| Formula | Space group | System | Functional | Remark | Result | experiment |
|---|---|---|---|---|---|---|
| Zn3InBiSe6 | R3, rhombohedral | - | MS2 | - | computed direct gap E_g,dir 1.783 eV | - |
| LaMn2SiN | Cmcm | - | HSE06 | - | computed direct gap E_g,dir 0.148 eV; highest spin magnetic moment among all atomic sites 3.914 μ_B; median optical transition energy E_med 2.362 eV | - |
| BiNS2Cl6 | Immm, orthorhombic | - | evGW0@r2SCAN | - | computed direct gap E_g,dir 2.903 eV | - |
| monoclinic Ba2BiTaO6 | - | -0.75% uniaxial deformation along [001] | HSE06 | - | computed direct gap E_g,dir 3.598 eV; median optical transition energy E_med 8.602 eV; strain-induced change in total energy 0.536 meV/atom; tension-positive uniaxial stress -1.293 GPa | Ba2BiTaO6 (R-3): band gap = 3.2 eV (film, 40 nm, optical absorption) |
| CdAl4Sb4Se | R3m, rhombohedral | +2.4% uniaxial deformation along [11-20], cell otherwise fixed | HSE06 | - | computed direct gap E_g,dir 1.432 eV; strain-induced change in total energy 4.921 meV/atom; tension-positive uniaxial stress 2.264 GPa | - |
| Na2MnSiSe4 | P-4, tetragonal | (100) biaxial strain, ε_∥ = +1%, ε_⊥ = 0 | HSE06 | - | computed direct gap E_g,dir 2.942 eV; highest spin magnetic moment among all atomic sites 4.429 μ_B | - |
| C26H8Br2F14N2O4 | P-1, triclinic | pressurized to 1 GPa | r2SCAN+rVV10 | - | computed direct gap E_g,dir 1.896 eV | - |
| MgCd4Zn3Se8 | P3m1, trigonal | lattice fixed to that of MgCd4Zn3S8 | CAM-B3LYP | - | computed direct gap E_g,dir 4.662 eV | - |
| Na3Mn2BiO6 | C2/m, monoclinic | - | PBE0-1/3 | - | computed direct gap E_g,dir 3.818 eV; highest spin magnetic moment among all atomic sites 3.791 μ_B | - |
| tetragonal calcium tungstate | - | -1.5% uniaxial deformation along [001] | GW (G₀W₀@PBE) | - | computed direct gap E_g,dir 6.037 eV | - |
| silicon diselenide (SiSe2) | P-3m1, trigonal | -3% uniaxial deformation along [11-20] | LDA | doubtful: the gap is so narrow that the bands may be crossed or inverted | computed direct gap E_g,dir 1.049 eV | - |
| KF5 | I41/amd, tetragonal | - | HLE17 | - | computed direct gap E_g,dir 1.267 eV | - |
| I2Br | C2, monoclinic | +1% uniaxial deformation along [100], cell otherwise fixed | GW (G₀W₀@HSE06) | doubtful: the step to a band edge, which was taken from another method's bands, may not hold here | computed direct gap E_g,dir 3.212 eV | - |
| Ga5Al3Se7S | P3m1 | +3% shear strain between [11-20] and [0001] | optB88-vdW | - | computed direct gap E_g,dir 0.849 eV | - |
| tungsten disulfide (WS2) | P-6m2, hexagonal | pressurized to 0.5 GPa | DSH | - | computed direct gap E_g,dir 2.440 eV | WS2 (P63/mmc): smallest direct gap = 1.97 eV (roughly, as the A exciton's energy, at an unstated temperature, by spectroscopic ellipsometry, on exfoliated multilayer flakes) |
| C10H12N2 | Cc | at 0.5 GPa | HSE06+D3(BJ) | - | computed direct gap E_g,dir 3.861 eV | - |